Computed values

θ-alumina [C2/m, monoclinic], (110) slab, 5.7-Å-thick slab; DFT (PBEsol); calculated electronic band gap 3.77 eV [expt.: bulk Al2O3 (θ, C2/m): band gap 7.4 eV]
rhombohedral NiPd [R-3m, rhombohedral], (11-20) slab, 5.4-Å-thick slab; DFT (PBE); mean nearest-neighbour distance 2.496 angstrom; distance between the top and bottom atomic planes of the slab 4.137 angstrom; shortest interatomic distance d_min 2.442 angstrom
L12 Fe3Ge, (111) slab, 6.2-Å-thick slab; DFT (PBEsol); mean nearest-neighbour distance 2.499 angstrom; distance between the top and bottom atomic planes of the slab 4.525 angstrom; shortest interatomic distance d_min 2.486 angstrom
orthorhombic Si3Ge [Imm2, orthorhombic], (010) slab, film thickness: 19.3 Å, termination: H; SevenNet-0 (machine-learned potential); E_surf with the bulk solid and H2 molecules as reference states 0.009 J/m2
rhombohedral CdCl2 (cadmium chloride) [R-3m, rhombohedral], 2D form, 1 layer thick; r2SCAN+D3(BJ); electron affinity (EA) 3.68 eV
orthorhombic Sb2S3 (antimony trisulfide) [Pnma, orthorhombic], 2D form, 1 layer thick; PBE+D3(BJ) (remark: doubtful); hole effective mass mh* harmonically averaged over directions 2.309 m_0
spinel manganese thiochromite [Fd-3m, cubic], point defect Mn_Cr^0, 28-atom simulation cell; DFT (PBE) (remark: not the ground state); average displacement of first-nearest-neighbor atoms away from the defect site 0.028 angstrom; largest displacement magnitude among host-lattice atoms 0.029 angstrom
CuAl2 [I4/mmm]; PBE+D3(BJ); a-axis length 2.741 angstrom; unit cell dimension c 11.19 angstrom [expt.: a = 4.04, c = 5.8 Å (θ', tetragonal, precipitate in Al-Li alloys)]
NaCl-type strontium sulfide, (110) slab, 4.2-Å-thick slab; HSE06@PBE; electron affinity (EA) 1.75 eV
Si4GeSn3 [P2], neutral Ge vacancy, 32-atom cell; DFT (PBE); mean density of states in a window of roughly ±0.4 eV centred on EF 0.226 states/eV per atom
rhombohedral GeSb2Se2Te2 [R3m, rhombohedral]; rev-vdW-DF2; a-axis length 4.160 angstrom; unit cell dimension c 39.98 angstrom
YScAlN3 [P1], neutral Y vacancy (site 2 of 2), 24-atom cell; DFT-LDA (remark: doubtful: the moment doesn't fit the electron count, so bands are partly filled on this k-mesh); net μ_spin per cell 1.71 Bohr magnetons; maximum spin magnetic moment on a single atom 0.360 Bohr magnetons
orthorhombic SnGeSe2 [Pmc2_1, orthorhombic], 2D form, 1 layer thick; r2SCAN+rVV10 (remark: doubtful); electron affinity (EA) 3.64 eV
orthorhombic VSnO4 [Cmmm, orthorhombic], point defect v_Sn^0, 24-atom simulation cell; DFT (PBEsol); net μ_spin per cell 0.000 Bohr magnetons
trigonal Zr2S3Se [P3m1, trigonal], point defect Zr_i^0, vs. pure elements, 24 atoms/cell; PET-OMat-S (machine-learned potential) (remark: doubtful: it includes the strain energy of another functional's geometry); defect formation enthalpy ΔHf -3.88 eV
epsilon-indium monoselenide [P-6m2, hexagonal], 2D form, 1 layer thick; r2SCAN+rVV10; electron affinity (EA) 4.23 eV [expt.: InSe (layered, R3m): electron affinity 4.45 eV (few layers)]
corundum-type gallium oxide, point defect O_i^0, 40-atom host supercell, Ga-rich regime; DFT (PBEsol); defect formation enthalpy ΔHf 6.06 eV
Ru (ruthenium), slab cut parallel to the (111) plane, ca. 13 Å thick, outermost ruthenium exchanged for palladium; DFT (PBEsol); calculated electronic band gap 0.00 eV
CsGaS2-mC16 [C2/c], (001) surface, 11.1 Å film; PBE+D3(BJ) (remark: doubtful: it includes the strain energy of another functional's geometry); surface energy γ 0.48 J/m2
tetragonal CrNbO4 (chromium niobate) [I-4m2, tetragonal], (100) slab, 5.8-Å-thick slab; MACE-MPA-0 (machine-learned potential); surface energy γ 1.02 J/m2
SnSi2GeO8 [P1]; DFT (PBEsol); static dielectric constant ε0 5.3
ThCr2Si2-type BaRh2As2 [I4/mmm], (101) surface, 7.7 Å film; DFT-LDA; mean density of states in a window of roughly ±0.2 eV centred on EF 0.285 states/eV per atom
Sn2SiHfO8 [Pmmm]; DFT (PBEsol); average distance d_avg from Si to the 6 nearest atoms 1.912 angstrom
monoclinic GeBiSbTe4 [C2/m, monoclinic]; r2SCAN meta-GGA; V/N 30.8 A^3/atom